Formula & Symmetry & System & Theory & Cell volume per atom [Å³ per atom] & experiment \\
\hline
CsCl-type BaTe & - & under biaxial strain of -0.5% in the (001) plane & vdW-DF-cx & 36.7 & unstrained BaTe (Fm-3m): volume = 42.62 Å³/atom (diffraction) \\
Cd$_{2}$HgIn$_{3}$S$_{3}$Sb$_{3}$ & Cm, monoclinic & - & HSE06 hybrid DFT & 30.7 & - \\
AgPtZr$_{6}$ & Pm-3, cubic & - & TM & 20.4 & - \\
AuLa$_{2}$Zn & Pm, monoclinic & - & DFT (PBEsol) & 26.1 & - \\
AcNaSe$_{2}$Sr$_{2}$Te$_{2}$ & P2/m, monoclinic & - & DFT (PBEsol) & 32.6 & - \\
ordered ScTe$_{0.5}$Se$_{1.5}$ & P-4m2, tetragonal & - & DFT (PBEsol) & 21.4 & - \\
AlKO$_{3}$ & P4mm, tetragonal & - & SevenNet-0 (machine-learned potential) & 14.7 & - \\
N$_{2}$NbTi & Pmm2, orthorhombic & - & DFT (PBEsol) & 10.1 & - \\
MoO$_{12}$Y$_{6}$ & R-3, rhombohedral & -1.5% uniaxial deformation along [11-20] & PET-MAD-S 1.6 (machine-learned potential) & 13.4 & - \\
ordered Hf$_{0.5}$Ti$_{0.5}$Al$_{3}$ & P-6m2, hexagonal & - & optB86b-vdW & 16.4 & - \\
AgZnAsS4 & I-4 & - & SevenNet-l3i5 (machine-learned potential) & 22.4 & - \\
CuNaS & P-6m2, hexagonal & - & DFT (PBEsol) & 17.8 & - \\
Pt2AuZn3 & P4/mmm & at 1.5 GPa & AM05 & 14.3 & - \\
HfLuO$_{6}$Sb & P312, trigonal & - & r2SCAN+D3(BJ) & 12.7 & - \\
RhGaS & Pmn21 & +1% uniaxial strain along [010] & HISS & 16.0 & - \\
CdS$_{4}$Sn$_{3}$ & P4/mmm, tetragonal & - & PET-OMat-S (machine-learned potential) & 24.0 & - \\
BiIn$_{4}$Sb$_{3}$ & P-43m, cubic & - & LDA+SOC & 34.4 & - \\
InSi$_{5}$ & P4/mmm, tetragonal & - & HSE06 hybrid DFT & 16.7 & - \\
La$_{2}$NiPtZn & Cm, monoclinic & - & DFT (PBEsol) & 20.9 & - \\
Sr2As2O2S3 & C2/m & - & MACE-MPA-0 (machine-learned potential) & 20.9 & - \\
CaCd2ZnS4 & R3m & - & HISS & 25.0 & - \\
BaPt$_{5}$ & P6/mmm, hexagonal & - & PET-OMat-S (machine-learned potential) & 19.9 & - \\
La3GeTe2 & P-3m1 & - & r2SCAN meta-GGA & 33.4 & - \\
Ca3Cd2Cu2As4 & P-3m1 & - & r2SCAN meta-GGA & 21.7 & - \\
AuCa$_{2}$ClO$_{2}$ & R-3m, rhombohedral & - & PET-MAD-S 1.6 (machine-learned potential) & 19.0 & - \\
ScZr$_{2}$ & I4/mmm, tetragonal & - & r2SCAN meta-GGA & 23.6 & - \\
AuInLaPt & R3m, rhombohedral & - & r2SCAN+SOC & 23.2 & - \\
Co4AsP3SeS3 & R3 & - & PET-OMat-S (machine-learned potential) & 13.9 & - \\
SSe$_{3}$Sn$_{3}$Te$_{2}$ & P3m1, trigonal & - & rVV10 & 28.4 & - \\
GaLi$_{3}$ & Fm-3m, cubic & - & MACE-MPA-0 (machine-learned potential) & 16.3 & - \\
ordered CdSe$_{0.5}$Te$_{0.5}$ & R3m, rhombohedral & - & Stillinger-Weber (force field) & 30.7 & - \\
ordered Si$_{0.5}$Ge$_{0.5}$Cl$_{2}$ & Pmn2$_{1}$, orthorhombic & - & r2SCAN+D3(BJ) & 28.5 & - \\